First-principles data

Formula & Symmetry & System & Method & Remark & Result & experiment \\
\hline
kesterite Ag2ZnSnS4 & - & - & r2SCAN+rVV10 & - & minimum anti-site pair energy 0.56 eV & - \\
lithium barium arsenide (Li2BaAs) & Pmmn & - & r2SCAN+rVV10 & - & cell volume per atom 24.1 Å^3/atom & - \\
cadmium zinc sulfide (Cd3ZnS4) & I-42m & neutral Zn monovacancy (V_Zn), in the zinc-rich limit & r2SCAN+rVV10 & - & ΔE_f 4.55 eV & - \\
Sr2SnSe4 & Ama2 & - & DFT-r2SCAN & - & calculated E_g 2.42 eV & - \\
Mg2Ag5Sn & P4/mmm & - & DFT-r2SCAN & - & magnetic moment per atom 0.00 μB/atom & - \\
thulium ruthenium germanide (TmRu2Ge2) & I4/mmm & - & DFT-r2SCAN & 4f levels left out & calculated E_g 0.00 eV & - \\
manganese palladium silicide (MnPd72Si23) & P1 & - & DFT-r2SCAN & - & cell volume per atom 14.5 Å^3/atom & - \\
PtCu3 & Pm-3m & (111) surface, slab: large & RPBE & - & F adsorption energy (RPBE) 0.045 eV & - \\
Co2P-type MnFeP & - & - & DFT-r2SCAN & - & minimum anti-site pair energy 0.69 eV & - \\
Ag8Ge4OSe4S7 & P1 & - & r2SCANh & - & magnetic moment per atom 0.00 μB/atom & - \\
barium platinum oxide (Ba4Pt3O9) & P1 & - & r2SCAN+rVV10 & - & formation energy -1.98 eV atom⁻¹ & - \\
yttrium copper sulfide (Y2CuS) & Cmcm & - & r2SCAN+rVV10 & - & bulk modulus B_0 87 GPa & - \\
FeO & C2/c & (10-1) surface & r2SCAN+U+rVV10 & - & ionization potential (IP) 4.18 eV & - \\
Na3UTe4 & P2/c & - & DFT-r2SCAN & - & D_calc 5.24 g/cc; energy above the convex hull of competing phases 22 meV per atom; crystal binding energy relative to isolated atoms 3.30 eV atom⁻¹ & - \\
Er-Ir-Sn compound ErIrSn & P-62m & - & DFT-r2SCAN & - & r.m.s. velocity on the Fermi surface 3.80 10⁵ m/s; plasma energy along the a direction 2.95 eV; plasma frequency along the b axis 2.95 eV; plasma frequency along the c axis 4.43 eV & - \\
sodium bismuth tantalum oxide (NaBi5Ta4O18) & Cm & (010) surface & r2SCAN+rVV10 & from the mean of two faces 2.2 eV apart & electron affinity at the semilocal level 2.73 eV; ionization potential (semilocal DFT) 6.09 eV & - \\
Si2BP & I-42d & - & DFT-r2SCAN & - & magnetic moment per atom 0.00 μB/atom & - \\
double perovskite Ca3TeO6 & - & (10-2) surface & r2SCAN+rVV10 & about 1.8 eV more on a face of like energy & electron affinity at the semilocal level 0.58 eV; ionization potential (semilocal DFT) 4.96 eV & - \\
CdGeP2 chalcopyrite & - & - & r2SCANh & - & cell volume per atom 22.3 Å^3/atom & volume = 22.15 Å³/atom (diffraction) \\
Bi24NbAs7S48 & P1 & - & r2SCAN+rVV10 & - & cell volume per atom 25.7 Å^3/atom & - \\
Hg4TeS3 & Pmn21 & - & DFT-r2SCAN & - & magnetic moment per atom 0.00 μB/atom & - \\
Y7Al24NbO48 & P1 & - & DFT-r2SCAN & - & formation energy -3.38 eV atom⁻¹ & - \\
Ta-Ni-Rh compound Ta2Ni3Rh3 & Pmmm & - & DFT-r2SCAN & - & magnetic moment per atom 0.00 μB/atom & - \\
CuAl3P2Se2 & P-4m2 & (001) surface & r2SCAN+rVV10 & - & electron affinity at the semilocal level 3.70 eV; ionization potential (semilocal DFT) 4.85 eV & - \\
Hg2ZnSe3 & Cc & interstitial Si & r2SCAN+rVV10 & with the framework broken & E_b of one added Si atom -1.84 eV & - \\
Be8Cd7PbSn16P32 & P-4 & - & r2SCANh & - & magnetic moment per atom 0.00 μB/atom & - \\
LuSb24As7S48 & Cm & - & r2SCAN+D4 & - & bulk modulus B_0 25 GPa & - \\
Mo3Mn3B8 & Pmm2 & - & DFT-r2SCAN & - & elastic shear modulus 197 GPa; elastic modulus 475 GPa & - \\
Ruddlesden–Popper Sr2FeO3F & - & - & r2SCAN+U & - & D_calc 5.04 g/cc; energy above the convex hull of competing phases 3 meV per atom & - \\
Co-Ru compound Co3Ru & P-6m2 & - & DFT-r2SCAN & - & largest site-resolved magnetic moment 1.94 μB; magnetization 0.00 T; absolute DOS spin polarization at E_F 0.00 %; energy change from FM to the most stable non-FM ordering -24 meV per magnetic atom & - \\
praseodymium silver zinc arsenide (PrAgZnAs2) & P3m1 & - & DFT-r2SCAN & - & D_calc 6.88 g/cc; energy above the convex hull of competing phases 40 meV per atom & - \\
calcium silver telluride (CaAg2Te2) & P-3m1 & - & DFT-HSE06 & - & calculated minimum direct band gap 1.80 eV; calculated SOC-corrected band gap 1.53 eV; D_calc 6.11 g/cc; energy above the convex hull of competing phases -9 meV per atom & - \\